Simulation summary

| Crystal | Symmetry | System | measured | Functional | Remark | Result |
|---|---|---|---|---|---|---|
| GeSi9 | No. 82 | at the lattice parameters of SnSi9 | - | GFN1-xTB (tight binding) | - | calculated minimum direct band gap 0.941 eV |
| zinc(II) oxide (ZnO) | No. 186 | - | - | PBEsol | - | cell volume per atom 12 Å^3/atom |
| Zn2SeTe | No. 160 | - | - | MACE-MPA-0 (machine-learned potential) | - | polycrystalline shear modulus in the Voigt-Reuss-Hill approximation 22.08 GPa; Young's modulus (Voigt–Reuss–Hill average) 57.53 GPa; c11 84.74 GPa; c12 34.98 GPa; c13 27.35 GPa; c33 89.16 GPa |
| NbMoGe2Si2 | No. 22 | -0.75% uniaxial strain parallel to [100] | - | r2SCAN | - | cell volume per atom 15 Å^3/atom |
| Re4S5SeTe2 | No. 156 | - | - | rev-vdW-DF2 | - | electronic density of states near the Fermi level (within about 0.4 eV) 0.751 states/eV per atom |
| MgCdZn2S4 | No. 156 | ε_biax = +1% in the (0001) plane, all other strains zero | - | PBEsol | - | low-frequency dielectric constant 9 |
| B20 CoGe | P213 | - | - | PBE | without LO-TO splitting | highest phonon wavenumber at q = 0 (without LO–TO splitting) 285 cm-1 |
| TiZr3O8 | No. 115 | - | - | PBEsol | - | ΔEf -3.4 eV/atom |
| Fe3Ni5 | Pmm2 | - | - | MACE-MPA-0 (machine-learned potential) | - | cell volume per atom 11 Å^3/atom |
| LaY3N4 | Cmmm | +1% biaxial strain in the (001) plane | - | PBEsol | - | unit cell dimension a 7.098 Å; lattice parameter b 10.02 Å; c 3.482 Å; mass per unit volume 6.191 g/cm^3; ⟨dNN⟩ 2.466 Å; minimum first-shell distance around N 2.431 Å |
| SiGeC14 | No. 44 | under biaxial strain of +3% in the (001) plane | - | PBEsol+D3(BJ) | - | calculated minimum direct band gap 1.470 eV |
| In4Te3S | No. 65 | under biaxial strain of +1.6% in the (001) plane | - | PET-MAD-S 1.6 (machine-learned potential) | - | strain energy per atom 2.419 meV per atom; mean in-plane stress σ∥ (positive = tensile) 0.764 GPa |
| rock-salt barium selenide | - | - | - | PBE | - | polycrystalline shear modulus in the Voigt-Reuss-Hill approximation 21.28 GPa; Young's modulus (Voigt–Reuss–Hill average) 53.34 GPa; c11 80.25 GPa; c12 14.00 GPa; c44 15.70 GPa |
| AgCr5O8 | Pmna | - | - | PBE+U | - | cell volume per atom 11 Å^3/atom |
| TaWMo2Se8 | P3m1 | +1% biaxial strain in the (0001) plane | - | optB88-vdW | - | electronic density of states near the Fermi level (within about 0.4 eV) 0.195 states/eV per atom |
| V2S3Se | - | sheet, +2% biaxial strain in its plane | - | r2SCAN | - | ⟨dNN⟩ 2.399 Å; z_max − z_min of the atomic positions 3.094 Å; minimum first-shell distance around V 2.372 Å; largest V–ligand distance in the first coordination shell 2.520 Å |
| BaHfTi2O7 | No. 74 | at 4 GPa | - | r2SCAN | - | calculated minimum direct band gap 3.046 eV |
| trizinc diantimonide (Zn3Sb2) | No. 137 | - | Zn3Sb2 (orthorhombic): density 6.33 g/cm³ | r2SCAN | - | mass per unit volume 5.911 g/cm^3; ⟨dNN⟩ 2.632 Å; unit cell dimension a 9.022 Å; c 12.14 Å; Sb-site bond distance averaged over the first neighbor shell 2.692 Å |
| ScAlN2 | No. 8 | - | - | r2SCAN | - | cell volume per atom 12 Å^3/atom |
| NbMoN2 | P-3m1 | - | - | WC | doubtful: it includes the strain energy of another functional's geometry | ΔEf -1.1 eV/atom |
| WMoCo6 | No. 187 | - | - | PBEsol | - | cell volume per atom 11 Å^3/atom |
| CdHgZn6S8 | No. 156 | under +2.25% shear between [11-20] and [1-100] | - | PBEsol | - | electron band mass 0.16 m_0 |
| zinc metasilicate (ZnSiO3) | No. 8 | - | ZnSiO3 (C2/c): volume 11.05 Å³/atom (diffraction) | PBEsol | - | cell volume per atom 10 Å^3/atom |
| half-Heusler TiNiGe | - | - | - | rSCAN | - | νH 0.255; longitudinal acoustic velocity (polycrystalline average) 6.539 km s⁻¹; polycrystalline transverse sound velocity 3.748 km s⁻¹; Debye temperature from elastic constants 505.7 K |
| zinc indium selenide (ZnIn2Se4) | No. 39 | - | ZnIn2Se4 (I-4): volume 26.60 Å³/atom (diffraction) | PET-MAD-S 1.6 (machine-learned potential) | - | cell volume per atom 27 Å^3/atom |
| PbSnSTe | R3m | at 0.5 GPa | - | r2SCAN | - | calculated VBM–CBM gap 0.3 eV |
| zinc-blende GaP | F-43m | - | Knoop hardness 9.45 GPa (25 g load, varies by ±1550 MPa with indenter orientation), longitudinal speed of sound 6.33 km/s, transverse speed of sound 3.75 km/s, Debye temperature 446 K (sphalerite) | PET-MAD-S 1.6 (machine-learned potential) | - | HV (empirical estimate) 7.506 GPa; longitudinal acoustic velocity (polycrystalline average) 5.909 km s⁻¹; polycrystalline transverse sound velocity 3.467 km s⁻¹; Debye temperature from elastic constants 420.0 K |
| Cd3MnS4 | No. 25 | - | - | r2SCAN+rVV10 | - | hole effective mass (harmonic mean over directions) 0.518 m_0; largest on-site spin moment 4.201 μ_B |
| Ge2STe | No. 8 | - | - | PW91 | - | cell volume per atom 25 Å^3/atom |
| CoNiGeSi | No. 11 | under biaxial strain of -2% in the (010) plane | - | PBE | - | electronic density of states near the Fermi level (within about 0.2 eV) 0.333 states/eV per atom |
| beta-quartz germania | No. 180 | - | GeO2 (P42/mnm): volume 9.23 Å³/atom (diffraction) | MACE-MPA-0 (machine-learned potential) | - | cell volume per atom 17 Å^3/atom |
| Mg2ZrGeO6 | No. 146 | - | - | MACE-MPA-0 (machine-learned potential) | - | polycrystalline shear modulus in the Voigt-Reuss-Hill approximation 75.81 GPa; Young's modulus (Voigt–Reuss–Hill average) 191.9 GPa; c11 284.0 GPa; c12 119.0 GPa; c13 67.31 GPa; c33 193.6 GPa |